Simulation summary

Formula, Symmetry, Method, Shear elastic modulus [GPa], Young's modulus E [GPa], experiment
Hf2AlN MAX phase, -, r2SCAN, 120, 290, -
PbGa4O8, C2/m, r2SCAN+rVV10, 63, 167, -
hexagonal Ta2Nb10SnC4P7, P-6m2, r2SCAN, 122, 306, -
trigonal Sc2Ti5B8C3, P3m1, r2SCAN, 213, 488, -
cubic Co3GaC, Pm-3m, PBEsol, 116, 303, -
orthorhombic tellurium(VI) oxide (TeO3), Cmcm, r2SCAN+rVV10, 105, 245, -
cubic TiFeSb, F-43m, r2SCAN, 65, 160, -
cubic TaIr6Ga, Fm-3m, r2SCAN, 155, 401, -
tetragonal Ti5Ga2N, I4/mmm, r2SCAN, 66, 172, -
tetragonal Fe11Co7Al2, P4/mmm, r2SCAN, 105, 267, -
cubic ordered Ga0.25Al0.75N, P-43m, r2SCAN, 126, 315, -
cubic MnFeCoPt, F-43m, r2SCAN, 83, 216, -
hexagonal CaIn2, P63/mmc, r2SCAN, 34, 81, -
orthorhombic Ta2N3F, Amm2, r2SCAN, 68, 179, -
LuTc2SiC, Cmcm, r2SCAN, 81, 212, -
chalcopyrite BeGeAs2, -, r2SCAN, 58, 140, -
Bi2Cd2O7, Fd-3m, r2SCAN, 63, 164, -
B27 titanium monosilicide, -, r2SCAN, 106, 259, "Young's modulus = 264 GPa (polycrystal, nanoindentation at 50 mN)"
hexagonal Pt3In2, P63/mmc, r2SCAN, 64, 166, -
orthorhombic Pd4P, Cmmm, r2SCAN, 53, 146, "Pd4P (amorphous): shear modulus = 28.2 GPa, Young's modulus = 80.5 GPa"
tetragonal NaTa2Mo2C4F, P4/nmm, r2SCAN, 127, 311, -
hexagonal Zn4In2O7, P63/mmc, r2SCAN, 47, 127, -
tetragonal BaCdAsF, P4/nmm, r2SCAN+rVV10, 29, 74, -
tetragonal zinc(II) sulfide (ZnS), P42/mnm, r2SCAN, 22, 61, "ZnS (F-43m): shear modulus = 31.5 GPa (295 K, Voigt-Reuss-Hill average of measured elastic constants), Young's modulus = 74.5 GPa (Cleartran)"
cubic Gd3MgO, Pm-3m, r2SCAN, 40, 100, -
tetragonal Li2Mg5S6, P42/nmc, r2SCAN, 23, 62, -
B1 gadolinium mononitride, -, r2SCAN+rVV10, 116, 282, -
hexagonal ErIr3B2, P6/mmm, r2SCAN, 136, 350, -
tetragonal YNi2Si2, I4/mmm, r2SCAN, 79, 200, -
tetragonal YZr8Al3, P4/mmm, r2SCAN, 50, 128, -
orthorhombic VWB3, Cmcm, r2SCAN, 229, 556, -
HfTa2B2, P4/mbm, r2SCAN, 164, 397, -